| crystal | symmetry | system | method | remark | result | experiment |
|---|---|---|---|---|---|---|
| vanadium nitride | No. 194 | +0.5% equibiaxial strain in (0001) | GFN1-xTB (tight binding) | without LO-TO splitting | highest-frequency Γ mode without LO–TO splitting 452 1/cm | - |
| niobium pentoxide | No. 55 | - | DFT (PBEsol) | - | average volume per atom 16.9 Å3/atom | Nb2O5 (C2/c): volume 11.91 Å³/atom (diffraction) |
| Hf2TiSe6 | - | freestanding sheet, uniaxially strained in-plane by -1%, normal to a shortest lattice vector | DFT (PBE) | - | E_vac − E_F 5.18 eV | - |
| Cs5Cl3Br2 | Cmmm | -1% uniaxial strain along [010] | vdW-DF-cx | - | E_strained − E_unstrained 0.347 meV atom⁻¹; uniaxial stress σ (positive in tension) -0.312 GPa | - |
| Fe2Co2Au3 | No. 107 | - | PET-OMat-S (machine-learned potential) | - | compression modulus 149 GPa | - |
| L11 NiCu | - | - | DFT (PBEsol) | - | ΔH_f 0.01 eV per atom | - |
| anti-CdCl2-type cesium oxide | No. 166 | +2.4% biaxial strain parallel to (0001), zero out-of-plane strain | r2SCAN+D3(BJ) | - | calculated minimum direct band gap 1.936 eV | unstrained Cs2O (R-3m): smallest direct gap 2.2 eV (powder, 4.2 K, optical absorption) |
| gallium antimonide | No. 123 | - | DFT (r2SCAN) | - | density of states within about 0.2 eV of the Fermi energy 0.439 states/eV per atom | - |
| Mo2Ru3Co | No. 8 | ε_[010] = +1.6%, uniaxial | DFT (PBE) | - | longest Co–X distance (X = first-shell neighbor) 2.788 Å; average transverse strain -0.472 % | - |
| Li2PdIn | No. 216 | - | DFT (PBEsol) | - | unit cell dimension a 6.311 Å; density 6.212 g/cm3; average nearest-neighbour interatomic distance 2.733 Å | - |
| Ca2PI | No. 166 | +2.4% [11-20] uniaxial strain, lateral dimensions fixed | PBE+D3(BJ) | - | calculated band-gap energy 1.56 eV | - |
| Hf2ZrNbN4 | P2/m | - | DFT (PBE) | - | density of states within about 0.2 eV of the Fermi energy 0.368 states/eV per atom | - |
| Co2SnBi | No. 4 | under an applied pressure of 4 GPa | DFT (PBEsol) | - | density of states within about 0.2 eV of the Fermi energy 1.054 states/eV per atom | - |
| BiAlS3 | No. 161 | under an applied pressure of 1.5 GPa | DFT (r2SCAN) | - | calculated band-gap energy 1.55 eV | - |
| V7Cr3Si6 | No. 189 | - | DFT (PBE) | - | ΔH_f -0.42 eV per atom | - |
| tetragonal hafnium oxide | - | ε_[100] = -1.5%, uniaxial | DFT (PBE) | - | E_strained − E_unstrained 1.666 meV atom⁻¹; uniaxial stress σ (positive in tension) -3.175 GPa | - |
| AlCu | No. 166 | - | DFT (r2SCAN) | - | density of states within about 0.2 eV of the Fermi energy 0.293 states/eV per atom; ⟨v_F⟩ 9.754 10⁵ m/s | - |
| NbReS2Se2 | No. 156 | - | DFT (PBE) | - | density of states within about 0.2 eV of the Fermi energy 0.728 states/eV per atom; spin polarisation near the Fermi level 10.75 %; maximum atom-resolved spin moment 0.226 μB | - |
| Ga2Al3Sb4As | Imm2 | - | MACE-MPA-0 (machine-learned potential) | - | average volume per atom 28.4 Å3/atom | - |
| 1T-TiSe2 | P-3m1 | - | rev-vdW-DF2 | - | average volume per atom 21.4 Å3/atom | volume 21.80 Å³/atom (diffraction) |
| orthorhombic tridymite (silica) | No. 20 | ε_[100] = +1.5%, uniaxial | DFT (PBE) | - | unit cell dimension a 5.102 Å; b-axis length 8.903 Å; density 2.081 g/cm3; average nearest-neighbour interatomic distance 1.631 Å; shortest Si nearest-neighbour distance 1.625 Å; longest Si–X distance (X = first-shell neighbor) 1.637 Å | SiO2 (C2221): a = 5.034, b = 8.755, c = 8.212 Å (diffraction, on the paper's own axes); unstrained SiO2 (α-tridymite, C2221): density 2.26 g/cm³ |
| ordered Sn0.25Si0.25Ge0.5 | No. 25 | - | DFT-LDA | doubtful: it includes the strain energy of another functional's geometry | ΔH_f 0.08 eV per atom | - |
| α-lead fluoride | - | +3.6% equibiaxial strain in (001) | DFT (PBEsol) | - | average volume per atom 16.3 Å3/atom | unstrained PbF2 (Pnma): volume 16.01 Å³/atom (diffraction) |
| K2CoNiF6 | No. 123 | - | DFT (PBEsol) | - | calculated band-gap energy 0.00 eV | - |